Task: estimate the PBE0 result for InGa3P3Sb in P3m1 (at 2 GPa).
Answer: calculated Eg (direct) 0.989 eV

Task: estimate the HSE06 hybrid DFT result for CdGaSbS in R3m.
Answer: calculated band gap Eg 0.89 eV

Q: What does HSE06 hybrid DFT give for LaYV2O8 (lanthanum yttrium vanadium oxide) in I-4m2 (at 3 GPa)?
A: The calculated Eg (direct) is 4.661 eV.

Q: What does TPSSh give for Ag2NaInI4 (silver sodium indium iodide) in P2/m?
A: The calculated Eg (direct) is 2.584 eV.

Task: estimate the DFT (PBEsol) result for MgCuAl4 in C2/m.
Answer: volume 16.0 Å³ per atom

Task: estimate the DFT-LDA result for FeAlGe in P4/nmm.
Answer: stiffness matrix element C33 301.0 GPa, stiffness matrix element C44 67.17 GPa, Voigt-Reuss-Hill Poisson ratio ν_VRH 0.263, polycrystalline longitudinal elastic wave velocity vl 6.402 km/s, aggregate shear-wave velocity VS 3.630 km/s and Debye temperature from elastic wave velocities 504.3 K

Q: What does DFT (PBEsol) give for LaMn2AlGaC in P4mm?
A: The lowest zone-center optical phonon frequency (negative if imaginary) is 141.0 cm^-1.

Q: What does GFN1-xTB (tight binding) give for Rh7Ga intermetallic in Fm-3m (+0.8% uniaxial strain along [001])?
A: The volume is 13.6 Å³ per atom.

Q: What does HSE06 hybrid DFT give for Cs2P2SO5 in Imm2?
A: The formation energy per atom is -1.98 eV per atom.

Q: What does DFT-LDA give for MgMoN2 (magnesium molybdenum nitride) in P6_3/mmc (+3% biaxial strain in the (0001) plane)?
A: The volume is 9.8 Å³ per atom.
When unstrained MgMoN2 (P63/mmc) is measured, the volume is 9.68 Å³/atom (298 K, diffraction).

Task: estimate the r2SCAN meta-GGA result for W2Ru3Ir3 intermetallic in P-6m2.
Answer: formation energy per atom -0.29 eV per atom

Task: estimate the r2SCAN+D3(BJ) result for zirconium triselenide (ZrSe3) in P2_1/m.
Answer: shortest Se–neighbor distance in the first coordination shell 2.345 angstrom and first-shell Se bond distance (max.) 2.884 angstrom

Q: What does DFT-LDA give for BaSrPd2Zn2 intermetallic in P-3m1?
A: The volume is 23.3 Å³ per atom.

Task: estimate the GAM result for CaPt3Al2 in P6/mmm.
Answer: density of states within about 0.4 eV of the Fermi energy 0.305 states/eV per atom

Q: What does r2SCAN meta-GGA give for LuIn3C6N12 in R3?
A: The mean electronic dielectric constant ε∞ is 3.769, the directionally averaged long-wavelength refractive index is 1.941 and the Δn (ne − no) is 0.566.

Task: estimate the PET-OMat-S (machine-learned potential) result for BaSr3SbBr5 in Imm2 (-2.4% biaxial strain in the (010) plane).
Answer: volume 37.4 Å³ per atom

Task: estimate the HISS result for Nb3TiMo4 intermetallic in P4/mmm.
Answer: density of states within about 0.2 eV of the Fermi energy 0.775 states/eV per atom

Task: estimate the HSE06 hybrid DFT result for Zr4TeS3 in Pmm2.
Answer: calculated band gap Eg 0.00 eV

Q: What does r2SCAN meta-GGA give for GaB3As3P in P3m1?
A: The volume is 15.2 Å³ per atom.

Task: estimate the DFT (PBEsol) result for GaAl5N5P in R3.
Answer: directionally averaged long-wavelength refractive index 2.409 and Δn (ne − no) 0.093

Q: What does DD-PBE0 give for CaNa2SiSTe3 in Cm (on the lattice of CaAg2SiSTe3)?
A: The calculated Eg (direct) is 2.946 eV.

Q: What does r2SCAN meta-GGA give for InAl2N3 (indium aluminum nitride) in P3m1 (+0.75% biaxial strain in the (10-10) plane)?
A: The static relative permittivity is 9.7.

Task: estimate the r2SCAN meta-GGA result for NiAlP (nickel aluminum phosphide) in F-43m.
Answer: formation energy per atom -0.56 eV per atom

Task: estimate the PET-OMat-S (machine-learned potential) result for Mg2Cd3HgSe6 (magnesium cadmium mercury selenide) in P3m1.
Answer: lowest zone-center optical phonon frequency (negative if imaginary) 19.27 cm^-1, Tr(κL)/3 at 300 K 2.583 W/(m K), κph(300 K) perpendicular to the c axis 3.015 W/(m K), lattice thermal conductivity κL along c at 300 K 1.720 W/(m K) and directionally averaged lattice thermal conductivity at 300 K without isotope scattering 2.640 W/(m K)

Task: estimate the MACE-MPA-0 (machine-learned potential) result for KBa2TaO5 (potassium barium tantalum oxide) in Immm.
Answer: volume 18.4 Å³ per atom

Q: What does DFT (PBEsol) give for tetragonal calcium tungsten oxide?
A: The formation energy per atom is -2.70 eV per atom.
When it is measured, the formation enthalpy is -1645.2 kJ/mol (single crystal, 298 K).

Q: What does HSE06 hybrid DFT give for φ-AgIn2?
A: The volume is 22.7 Å³ per atom.
When it is measured, the volume is 22.17 Å³/atom (diffraction).

Q: What does r2SCAN meta-GGA give for TbSH in P4/nmm?
A: The magnetic moment is 2.00 μB/atom.

Task: estimate the SOGGA11 result for Cu3Au-type Ni3Sn.
Answer: volume 13.9 Å³ per atom
Measurements on Ni3Sn (Pm-3m) find a volume of 13.03 Å³/atom (diffraction).

Q: What does HISS give for Rb5NaS2Te in P4/mmm?
A: The electron band mass is 0.41 m0.

Task: estimate the DFT (PBEsol) result for CdNiC2O6 in R-3 (+1% biaxial strain in the (0001) plane).
Answer: lowest zone-center optical phonon frequency (negative if imaginary) 137.3 cm^-1

Task: estimate the DFT (PBEsol) result for Al5P2AsSb2 in R3m (remark: doubtful: the gap is so narrow that the bands may be inverted).
Answer: electron band mass 0.34 m0